Simulation summary

Crystal, Symmetry, System, observed, Functional, Remark, Result
Ba4Ca3ScSb4, I-42m, -, -, HSE06, "doubtful: the average over energy may be far from the value at the Fermi level itself, and can even change the other way", electronic density of states near the Fermi level (within about 0.4 eV) 0.968 states/eV per atom
monoclinic AgCNS, -, strained +4.5% in shear between [010] and [100], "AgCNS (C2/c): band gap = 3.4 eV (powder, nanostructure, diffuse reflectance)", HSE06, -, calculated energy band gap 3.59 eV
Cu5Ge, R32, "biaxial ε∥ = +1.6%, (0001) plane", -, PBEsol, -, volume 12.1 Å3/atom
gray Se, -, uniaxial strain ε = +0.75% along [1-100], -, r2SCAN+D3(BJ), doubtful: it relaxed to a cell whose proportions differ from the given one's by over 8%, minimum optical phonon frequency ω_min at the Γ point (imaginary modes negative) 105.9 1/cm
Ta3ZrW2, P4/mmm, uniaxial strain ε = +3% along [001], -, LDA, -, volume 17.5 Å3/atom
PdPtSi, F-43m, -, -, PET-OMAD-S (machine-learned potential), without LO-TO splitting, highest optical phonon frequency at Γ 326 1/cm
ordered Ta0.5Nb0.5SiP, P4mm, -, -, AM05, -, heat of formation -0.77 eV/atom
ordered CaCd0.5Zn0.5Se2, Amm2, -, -, r2SCAN+D4, -, hole eff. mass (directional harmonic avg.) 1.581 m0